Calculated properties

crystal & space group & case & functional & remark & result & experiment \\
\hline
GaRe5 & Cmmm & - & DFT-HSE06 & - & density of states within about 0.2 eV of the Fermi energy 0.627 states/eV per atom & - \\
PbAg4 & R-3m & - & BEEF-vdW & - & density of states within about 0.2 eV of the Fermi energy 0.296 states/eV per atom & - \\
Ir2FeCr & P2/m & - & optB88-vdW & - & density of states within about 0.2 eV of the Fermi energy 0.965 states/eV per atom; spin polarization near EF 12.68 %; largest local spin magnetic moment μ_spin 1.370 μ_B & - \\
IrPd3Ni & Cm & - & DFT-r2SCAN & - & density of states within about 0.2 eV of the Fermi energy 1.227 states/eV per atom; spin polarization near EF -7.60 %; largest local spin magnetic moment μ_spin 0.931 μ_B & - \\
Ge2SnTe4 & C2/m & -2.4% biaxial strain in the (001) plane & MS-B86bl & - & density of states within about 0.2 eV of the Fermi energy 0.391 states/eV per atom & - \\
AuTa2 & Fmmm & - & DFT-PBEsol & - & density of states within about 0.2 eV of the Fermi energy 0.631 states/eV per atom; mean magnitude of the group velocity on the Fermi surface 5.171 10⁵ m/s & - \\
CuFr2Br5 & P4/mmm & - & r²SCAN+SOC & - & density of states within about 0.2 eV of the Fermi energy 0.586 states/eV per atom & - \\
V2NbTiN4 & P4/mmm & at the lattice parameters of ZrNbV2N4 & DFT-r2SCAN & - & density of states within about 0.2 eV of the Fermi energy 0.554 states/eV per atom; spin polarization near EF 33.16 %; largest local spin magnetic moment μ_spin 1.838 μ_B & - \\
Cu2UP2 & P-3m1 & under biaxial strain of +1.5% in the (10-10) plane & DFT-PBEsol & doubtful & density of states within about 0.2 eV of the Fermi energy 0.868 states/eV per atom; largest local spin magnetic moment μ_spin 1.733 μ_B; elastic strain energy 5.472 meV per atom & unstrained Cu2UP2 (P-3m1): ordered moment = 2 μB (for U) \\
Al4Ni2RuMn & P4/mmm & - & HISS & - & density of states within about 0.2 eV of the Fermi energy 0.213 states/eV per atom; spin polarization near EF 1.90 %; largest local spin magnetic moment μ_spin 3.838 μ_B & - \\
Ir2W3Zr3 & Pmm2 & at the lattice parameters of Zr3Nb3Ir2 & DFT (LDA) & - & density of states within about 0.2 eV of the Fermi energy 0.753 states/eV per atom & - \\
A15 Nb3Sn & Pm-3n & +2.4% uniaxial strain along [001] & DFT-PBEsol & - & density of states within about 0.2 eV of the Fermi energy 1.230 states/eV per atom; elastic strain energy 1.411 meV per atom; tension-positive uniaxial stress 3.306 GPa & - \\
AuPt2Ni2Sc & Imm2 & - & DFT-r2SCAN & - & density of states within about 0.2 eV of the Fermi energy 0.715 states/eV per atom & - \\
Ba2AgAu4Sb3 & P-4m2 & +0.75% uniaxial strain along [110] & DFT-HSE06 & - & density of states within about 0.2 eV of the Fermi energy 0.226 states/eV per atom & - \\
VPt3 & P63/mmc & no spin & DFT (LDA) & - & density of states within about 0.2 eV of the Fermi energy 1.234 states/eV per atom & - \\
InTbS2 & R-3m & - & DFT-PBEsol & - & density of states within about 0.2 eV of the Fermi energy 1.479 states/eV per atom; mean magnitude of the group velocity on the Fermi surface 0.355 10⁵ m/s; spin polarization near EF -98.51 %; largest local spin magnetic moment μ_spin 5.758 μ_B & - \\
α-VSr2O4 & I4/mmm & - & DFT-PBEsol & - & density of states within about 0.2 eV of the Fermi energy 0.325 states/eV per atom; spin polarization near EF 82.52 %; largest local spin magnetic moment μ_spin 0.588 μ_B & - \\
θ-TaN & P-6m2 & - & TPSS & - & density of states within about 0.2 eV of the Fermi energy 0.033 states/eV per atom & - \\
PdCoTi6 & I4/mmm & - & DFT-r2SCAN & - & density of states within about 0.2 eV of the Fermi energy 1.137 states/eV per atom; arithmetic mean of the Voigt and Reuss shear moduli 60.21 GPa; E_VRH 158.0 GPa; C11 215.0 GPa; C12 108.3 GPa; C13 112.0 GPa & - \\
americium(IV) oxide & P4_2/mnm & - & DFT-PBEsol & doubtful & density of states within about 0.2 eV of the Fermi energy 0.759 states/eV per atom; spin polarization near EF 100 % & - \\
Cd3SbBr3 & Pm-3m & -3.6% biaxial strain in the (111) plane & HSE12s & - & density of states within about 0.2 eV of the Fermi energy 0.077 states/eV per atom & - \\
RuLa5Se4 & I4/m & - & rev-vdW-DF2 & - & density of states within about 0.2 eV of the Fermi energy 0.849 states/eV per atom & - \\
AlW6Nb & P4/mmm & under biaxial strain of +2.4% in the (001) plane & TM & - & density of states within about 0.2 eV of the Fermi energy 0.789 states/eV per atom & - \\
infinite-layer CuSrO2 & - & - & DFT (LDA) & - & density of states within about 0.2 eV of the Fermi energy 0.183 states/eV per atom; mean magnitude of the group velocity on the Fermi surface 6.631 10⁵ m/s & - \\
CuAu3Sc4 & P4/mmm & under biaxial strain of +0.75% in the (001) plane & DFT-r2SCAN & - & density of states within about 0.2 eV of the Fermi energy 0.644 states/eV per atom; avg. in-plane stress (+ = tension) 1.198 GPa & - \\
SnAg & P4mm & - & DFT-PBEsol & doubtful & density of states within about 0.2 eV of the Fermi energy 0.309 states/eV per atom; ΔE relative to the CsCl-type structure -51.04 meV per atom & - \\
CrTiAs2 & Pmc2_1 & - & r²SCAN+SOC & - & density of states within about 0.2 eV of the Fermi energy 0.590 states/eV per atom; largest local spin magnetic moment μ_spin 2.974 μ_B; maximum on-site orbital magnetic moment (absolute value) 0.010 μ_B & - \\
Ag2Nb3 & P6_3/mmc & - & HISS & - & density of states within about 0.2 eV of the Fermi energy 0.504 states/eV per atom & - \\
Mo5Nb2 & I4/mmm & +0.8% uniaxial deformation along [110] & DFT-PBEsol & - & density of states within about 0.2 eV of the Fermi energy 0.536 states/eV per atom; elastic strain energy 0.857 meV per atom; tension-positive uniaxial stress 2.010 GPa & - \\
SnCuPd2 & P4/mmm & external pressure of 4 GPa & DFT-HSE06 & - & density of states within about 0.2 eV of the Fermi energy 0.321 states/eV per atom; mean magnitude of the group velocity on the Fermi surface 8.577 10⁵ m/s & - \\
Sn2MnMo3C2 & P3m1 & - & BEEF-vdW & - & density of states within about 0.2 eV of the Fermi energy 0.756 states/eV per atom; spin polarization near EF -16.15 %; largest local spin magnetic moment μ_spin 2.367 μ_B & - \\
1T-PtSe2 & P-3m1 & +1% uniaxial strain along [11-20] & DFT (LDA) & - & density of states within about 0.2 eV of the Fermi energy 0.262 states/eV per atom; mean magnitude of the group velocity on the Fermi surface 3.875 10⁵ m/s; elastic strain energy 0.719 meV per atom; tension-positive uniaxial stress 1.193 GPa & - \\